Computed values

- L10 FePt in P4/mmm: DFT (r2SCAN) (remark: doubtful: it includes the strain energy of another functional's geometry) enthalpy of formation -0.31 eV/atom; vs measured: formation enthalpy = -45.9 kJ/mol, or -0.238 eV per atom (give or take 0.02)